DFT results

Q: What does r2SCAN give for Mg2AlGa3O8 (R-3m)?
A: The hole eff. mass (directional harmonic avg.) is 1.433 m0, the G<sub>VRH</sub> is 90.25 GPa, the E<sub>Hill</sub> is 233.7 GPa, the elastic constant C<sub>11</sub> is 337.6 GPa and the elastic constant C<sub>12</sub> is 132.9 GPa.

Task: estimate the r2SCAN result for ordered ZnSe<sub>0.25</sub>Te<sub>0.75</sub> (Pmm2, orthorhombic).
Answer: electron effective mass m* 0.12 m0

Q: What does r2SCAN give for Al4NPAs2 (P-42m) (remark: without LO-TO splitting)?
A: The highest-frequency Γ mode without LO–TO splitting is 504 cm⁻¹.

Task: estimate the PBEsol result for open-framework silicon (Si24) (Cmcm, orthorhombic) (+1% biaxial strain in the (010) plane).
Answer: V/N 21.9 A^3/atom
When unstrained Si (Fd-3m) is measured, the volume is 20.02 Å³/atom (298 K, diffraction).

Q: What does PBEsol give for Ta2AsP (Pmc21)?
A: The compression modulus is 177 GPa.

Q: What does r2SCAN give for Ba<sub>4</sub>PI<sub>4</sub>Br (C2/m, monoclinic) (-1.6% biaxial strain in the (100) plane)?
A: The strain energy is 3.273 meV/atom and the mean in-plane stress σ<sub>∥</sub> (positive = tensile) is -0.740 GPa.

Q: What does r2SCAN give for PtNi3 (R-3m) (remark: doubtful: the result may have an error that comes from the set-up or the analysis)?
A: The highest phonon frequency at q = 0 for the cell used in the calculation is 282.4 cm⁻¹.

Q: What does PBEsol give for Ba<sub>2</sub>AgAs (R-3m, rhombohedral)?
A: The hole eff. mass (directional harmonic avg.) is 1.371 m0, the G<sub>VRH</sub> is 11.74 GPa, the E<sub>Hill</sub> is 30.06 GPa, the elastic constant C<sub>11</sub> is 43.18 GPa and the elastic constant C<sub>12</sub> is 14.13 GPa.